First-principles data

## Ga$_2$NP [P-3m1], at p = 1.5 GPa
DFT (r2SCAN) results
calculated E$_{gap}$: 0.00 eV

## hexagonal LaCl3 [P63/m]
HSE06@PBE results
calculated E$_{gap}$: 6.73 eV
experimental value: band gap 7.0 eV

## LiCaAgAl [F-43m]
DFT (PBEsol) results
calculated E$_{gap}$: 0.00 eV

## MgSn5O6 [P4mm]
PBE0@PBE results
calculated E$_{gap}$: 1.53 eV